Computed values

Formula & Symmetry & Case & Functional & Remark & Result & lab value \\
\hline
Ti3N2O3 & Cmc21 & +2.4% biaxial strain in the (001) plane & DFT-PBE & - & maximum distance from O to its first-shell neighbors 2.234 angstrom; strain perpendicular to the (001) plane -1.696 % & - \\
Ba2ZrPbO6 & P4/mmm, tetragonal & - & DFT-PBEsol & - & average electron effective mass 0.29 m0 & - \\
HgZn2O3 & C2, monoclinic & - & MACE-MPA-0 (machine-learned potential) & - & mean atomic volume 14 Å^3/atom & - \\
La2AlLuO6 & P3m1, trigonal & - & DFT-PBE & - & average electron effective mass 0.57 m0 & - \\
Sc2AlN3 & Immm, orthorhombic & - & DFT-PBE & - & mean atomic volume 11 Å^3/atom & - \\
GaAlO3 & R3c, rhombohedral & - & DFT-PBEsol & - & calculated band gap 3.9 eV & GaAlO3 (alloy, R-3c): band gap 6.45 eV (film, XPS energy-loss onset) \\
rock-salt RbCl & Fm-3m & - & DFT-PBEsol & - & incompressibility 17 GPa & bulk modulus 15.6 GPa (NaCl structure, 298 K, adiabatic) \\
ordered NaGa0.5Al0.5O2 & Pc, monoclinic & - & DFT-PBEsol & - & mean atomic volume 13 Å^3/atom & - \\
ZnSO4 & Pnma & -0.8% uniaxial strain along [010] & DFT-PBEsol & - & lattice parameter b 6.624 angstrom; mean nearest-neighbor separation 1.567 angstrom; smallest first-neighbour distance of sulfur 1.473 angstrom; maximum distance from S to its first-shell neighbors 1.517 angstrom & ZnSO4 (Pnma): a = 8.58, b = 6.73, c = 4.77 Å (diffraction, on the paper's own axes) \\
RuCoNiSi6 & P3m1 & -0.75% biaxial strain in the (0001) plane & optB88-vdW & - & calculated band gap 0.0 eV & - \\
GeBi2Te4 & - & atomically thin sheet, +2% uniaxial strain along a shortest lattice vector & SCAN & - & average electron effective mass 0.10 m0 & - \\
ordered InP0.5Sb0.5 & R3m, rhombohedral & -1% biaxial strain in the (0001) plane & DFT-PBE & - & mean atomic volume 31 Å^3/atom & - \\
L11 PtCu & R-3m & - & WC & - & DOS within ~0.2 eV of EF 0.442 states/eV per atom; Fermi velocity averaged over the Fermi surface 7.187 10⁵ m/s & - \\
Fe3Co3S8 & R-3m, rhombohedral & - & DFT-PBE & - & enthalpy of formation -0.4 eV atom⁻¹ & - \\
Fe2Pt3Co3 & P4mm, tetragonal & - & DFT (LDA) & - & DOS within ~0.2 eV of EF 0.896 states/eV per atom; near-EF spin polarization -25.53 %; largest local spin magnetic moment μ_spin 2.844 Bohr magnetons & - \\
Sc2BiSbSe4Te2 & - & atomically thin sheet, +1% biaxial strain in its plane & WC & - & calculated band gap 1.2 eV & - \\
In4SbP3 & P-43m & - & DFT (LDA) & - & empirically estimated Vickers hardness 4.413 GPa; longitudinal acoustic velocity (polycrystalline average) 4.417 km s⁻¹; polycrystalline shear wave velocity 2.365 km s⁻¹; ΘD (elastic) 262.9 K & - \\
ThRu3Si2 & P6/mmm & - & AM05 & doubtful: it includes the strain energy of another functional's geometry & enthalpy of formation -0.8 eV atom⁻¹ & - \\
HfSSe & P3m1, trigonal & +0.5% biaxial strain in the (0001) plane & rev-vdW-DF2 & - & mean atomic volume 23 Å^3/atom & - \\
ordered MnSe0.5Te0.5 & P-6m2, hexagonal & - & DFT-PBEsol & doubtful & DOS within ~0.2 eV of EF 0.105 states/eV per atom & - \\
perovskite Ti3AlC & - & - & DFT-PBEsol & - & crystal density 4.268 g cm⁻³; mean nearest-neighbor separation 2.242 angstrom; lattice parameter along the a axis 4.142 angstrom; average Ti-site bond length (2 nearest neighbors) 2.071 angstrom & a = 4.156 Å (powder) \\
4H-BaMnO3 & P63/mmc, hexagonal & +3% biaxial strain in the (11-20) plane, other dimensions held & DFT-PBEsol & not the ground state & magnetic moment 0.6 Bohr magnetons per atom & - \\
GeSi3C3Sn & Cm & +1% biaxial strain in the (100) plane & DFT-PBE & - & DOS within ~0.2 eV of EF 0.129 states/eV per atom; total energy per atom referenced to zero strain 2.708 meV atom⁻¹; mean in-plane stress (negative in compression) 3.163 GPa & - \\
BaCu2Se2 & I4/mmm, tetragonal & - & DFT-r2SCAN & - & incompressibility 62 GPa & - \\